Computed values

ScAlAs2 in P4/mmm was studied in PET-OMat-S (machine-learned potential), where its volume equals 20.1 Å³ per atom.

rhombohedral Al4C3 in R-3m (+3% biaxial strain in the (0001) plane) was studied in PET-OMAD-S (machine-learned potential), where its volume equals 12.1 Å³ per atom. Measurements on unstrained Al4C3 (R-3m) find a volume of 11.42 Å³/atom (diffraction).